crystal; space group; functional; remark; ΔE_f [eV per atom]; observed
Nb2Mo2CN3; P2/m; r²SCAN+rVV10; -; -0.84; -
Ti2N2S; Cmc21; HSE06 hybrid DFT; -; -1.39; -
Y2ScRh3; Cmmm; r²SCAN+SOC; doubtful: it includes the strain energy of another functional's geometry; -0.93; -
Co2PtPdSi2; P4mm; r²SCAN+rVV10; doubtful: it includes the strain energy of another functional's geometry; -0.49; -
Al4NP3; R3m; r2SCAN meta-GGA; -; -0.70; -
AgTl3Te2; P2_1/c; r²SCAN+rVV10; -; -0.29; formation enthalpy = -147.3 kJ/mol, or -0.2544 eV/atom (298 K, EMF)
ZrScCo4Al2; P4/mmm; r2SCAN meta-GGA; -; -0.39; -
NbRhPt3; Cmcm; GGA-PBEsol; -; -0.56; -